Simulation summary

When Cd3ZnSe4 [Cm, monoclinic] is calculated with GGA-PBE, the direction-averaged hole mass mh (harmonic mean) is 0.196 m0.
When Ti2Au3In3 [Amm2, orthorhombic] (at 4.5 GPa) is calculated with GGA-PBEsol, the largest In–ligand distance in the first coordination shell is 3.072 Å and the relative volume variation is -3.420 %.
When Mo2S3Se [P3m1, trigonal] (uniaxially strained by +1% along [11-20], zero transverse strain) is calculated with PBE+D3(BJ), the ΔE vs. the undeformed cell is 1.057 meV per atom and the σ (uniaxial, tension positive) is 2.115 GPa.
As measured, AgBr (Fm-3m) has a volume of 24.04 Å³/atom (diffraction). We ran DFT-LDA on AgBr [F-43m, cubic] and found that its volume per atom is 27.4 Å^3/atom.
When BaSrFeBiO6 [F-43m, cubic] (at 4 GPa) is calculated with r²SCAN (remark: not the ground state), the max. atomic spin moment ms is 2.835 μB.
We ran r²SCAN+D3(BJ) on Al4ZrC4 [P-3m1, trigonal] (+3% shear deformation between [11-20] and [0001]) and found that its density of states N(E) averaged over approximately EF ± 0.4 eV is 0.104 states/eV per atom.
We ran GGA-PBEsol on MoSeO4 [P2/m, monoclinic] (at 5 GPa) and found that its largest Se–ligand distance in the first coordination shell is 2.072 Å and its relative volume variation is -2.429 %.
We ran GGA-PBEsol on CuCrO2 [C2/m] (+1% biaxial strain in the (001) plane) and found that its unit-cell edge length a is 4.980 Å, its b is 2.988 Å, its lattice parameter c is 5.934 Å, its ρ_calc is 5.756 g/cm^3, its average distance from each atom to its closest neighbor is 1.871 Å and its shortest Cu nearest-neighbour distance is 1.837 Å.
We ran LDA (VWN) on SnMoSe4 [P2/m] and found that its density of states N(E) averaged over approximately EF ± 0.2 eV is 0.549 states/eV per atom.
We ran B3LYP on Sc2GaAlO6 [Cm, monoclinic] (remark: doubtful: the k-points may have missed a band edge, or a crossing of bands) and found that its theoretical electronic band gap is 4.95 eV.
When ScTaO4 [P-4m2] is calculated with B3LYP, the theoretical smallest direct gap is 4.621 eV.
We ran Stillinger-Weber (force field) on HgZn3S4 [P3m1, trigonal] (+2.25% shear deformation between [1-100] and [11-20]) (remark: doubtful) and found that its ΔE vs. the undeformed cell is 0.925 meV per atom and its τ is 0.623 GPa.
When Ge2Sb2Se2Te3 [Cm, monoclinic] (ε_biax = -1.5% in the (100) plane) is calculated with GGA-PBEsol, the unit-cell edge length a is 12.94 Å, the b is 5.750 Å, the lattice parameter c is 9.132 Å, the ρ_calc is 6.298 g/cm^3, the average distance from each atom to its closest neighbor is 2.729 Å and the shortest Se nearest-neighbour distance is 2.533 Å.
We ran GGA-PBEsol on AgAu6Al5 [P3m1, trigonal] and found that its volume per atom is 16.6 Å^3/atom.
We ran GGA-PBE on a sheet of InSe (-1.6% uniaxial strain in its plane, at right angles to a shortest lattice vector) and found that its ionization potential (IP) is 5.97 eV.
We ran GGA-PBEsol on Ru2IrAg [Pmm2, orthorhombic] (ε_biax = -0.5% in the (001) plane) and found that its theoretical electronic band gap is 0.00 eV.
We ran GGA-PBE on a sheet of In3GaTe4 (+1.5% biaxial strain in its plane) and found that its ionization potential (IP) is 5.35 eV.
We ran GGA-PBE on In3ScO6 [R32, rhombohedral] (remark: doubtful: it includes the strain energy of another functional's geometry) and found that its ΔHf is -2.01 eV per atom.
When TaAl [P4/mmm, tetragonal] (uniaxially strained by -1% along [001]) is calculated with GGA-PBEsol, the volume per atom is 16.3 Å^3/atom.
When ZrMoN2 [P-6m2, hexagonal] is calculated with GGA-PBEsol, the unit-cell edge length a is 2.937 Å, the lattice parameter c is 5.822 Å, the ρ_calc is 8.218 g/cm^3, the average distance from each atom to its closest neighbor is 2.190 Å, the shortest Mo nearest-neighbour distance is 2.143 Å and the largest Mo–ligand distance in the first coordination shell is 2.143 Å.
When Si4Ge3C [P-43m] is calculated with MS2, the DOS at EF is 0.029 states/eV per atom.
Experimentally, Ba2FeMoO6 (double perovskite, Fm-3m) has a saturation moment per atom of 0.3 μB (polycrystal, high-field value, low temperature, SQUID magnetometry). We ran GGA-PBEsol on Ba2FeMoO6 [P4/mmm, tetragonal] and found that its net magnetization is 0.37 Bohr magnetons per atom.
When Cd2ZnS2Se [P3m1, trigonal] is calculated with Stillinger-Weber (force field), the compression modulus is 70 GPa.
When CuSbS2O8 [Pm, monoclinic] (ε_biax = -1.6% in the (001) plane) is calculated with GGA-PBEsol, the volume per atom is 12.6 Å^3/atom.
We ran GGA-PBEsol on Sr5Bi3 [P6_3/mcm, hexagonal] (uniaxially strained by +1.5% along [11-20], zero transverse strain) and found that its theoretical electronic band gap is 0.00 eV.
When RuPt2 [P-3m1, trigonal] is calculated with GGA-PBE, the volume per atom is 15.0 Å^3/atom.
We ran AM05 on Ru4Ge3Sn [R3, rhombohedral] (remark: doubtful: the gap is so narrow that the bands may be crossed or inverted) and found that its theoretical smallest direct gap is 0.155 eV.
When HgZnS2 [P63mc] (+2.25% shear strain between [1-100] and [0001]) is calculated with r²SCAN, the average distance from each atom to its closest neighbor is 2.386 Å, the shortest Hg nearest-neighbour distance is 2.524 Å and the largest Hg–ligand distance in the first coordination shell is 2.536 Å.
When Nb2WCrN4 [Amm2, orthorhombic] is calculated with PET-OMat-S (machine-learned potential), the ΔHf is -0.76 eV per atom.
We ran GGA-PBEsol on Re6SiGeC2 [P4/mmm, tetragonal] and found that its ρ_calc is 15.61 g/cm^3, its average distance from each atom to its closest neighbor is 2.183 Å, its unit-cell edge length a is 4.038 Å, its lattice parameter c is 8.103 Å and its mean distance d_avg of the 12 nearest atoms from the Si site is 2.822 Å.
We ran GGA-PBEsol on Si2GeC [Cm] (+2% uniaxial strain along [010]) and found that its density of states N(E) averaged over approximately EF ± 0.2 eV is 0.170 states/eV per atom, its ΔE vs. the undeformed cell is 2.050 meV per atom and its σ (uniaxial, tension positive) is 2.317 GPa.
When Al5GaSb6 [P31m, trigonal] is calculated with PBE0@PBE, the theoretical electronic band gap is 1.91 eV.